First-principles data

We ran DD-RSH-CAM on Na2Pd3O4 (space group Immm) (+1% uniaxial strain along [001]) and found that its theoretical E_gap is 2.74 eV. When La3YO8 (space group Cm, #8) is calculated with r²SCAN, the direction-averaged hole mass m_h (harmonic mean) is 1.402 mₑ, the maximum phonon frequency at Γ (simulation cell) is 852.6 1/cm and the mixing enthalpy with respect to Amm2 LaO2 and Amm2 YO2 is -1.165 meV per atom. We ran r²SCAN on MgZnO2 (space group R3m) (-0.5% biaxial strain in the (0001) plane) and found that its V/N is 11.8 Å^3/atom. We ran r2SCAN+D3(BJ)+SOC on CdI2-type VI2 (space group P-3m1) (-3% uniaxial strain along [1-100]) and found that its maximum atom-resolved spin moment is 2.680 μB and its magnitude of the largest atomic orbital magnetic moment is 0.015 μB. When CsRbPb2STe2 (space group Cm, #8) is calculated with MACE-MPA-0 (machine-learned potential) (remark: doubtful: it relaxed to a cell whose proportions differ from the given one's by over 8%), the B_0 is 12 GPa. When Cu3AsS4 (space group P-43m, #215) is calculated with DFT-LDA, the theoretical E_gap is 0.00 eV. In experiments on Cu3AsS4 (Pmn21), the band gap is 1.24 eV. We ran PET-OMat-S (machine-learned potential) on CaLaTeSe (space group R3m, #160) and found that its elastic constant C44 is 40.65 GPa, its Poisson's ratio (Voigt–Reuss–Hill average) is 0.258, its longitudinal wave velocity of the polycrystalline aggregate is 4.055 km s⁻¹, its v_t (polycrystal) is 2.316 km s⁻¹ and its Θ_D (elastic) is 246.1 K. When trigonal caesium bismuth bromide (+1.5% equibiaxial strain in (0001)) is calculated with HSE, the lattice parameter along the a axis is 8.272 Å, the lattice constant c is 9.918 Å, the mass density is 4.339 g/cc, the average nearest-neighbor distance ⟨d_NN⟩ is 3.070 Å, the shortest bond length from Br to its first coordination sphere is 2.729 Å and the maximum distance from Br to its first-shell neighbors is 3.012 Å. When unstrained Cs3Bi2Br9 (P-3m1) is measured, the density is 4.65 g/cm³. When unstrained Cs3Bi2Br9 (layered vacancy-ordered perovskite, P-3m1) is measured, a = 7.967, c = 9.842 Å (300 K, powder XRD).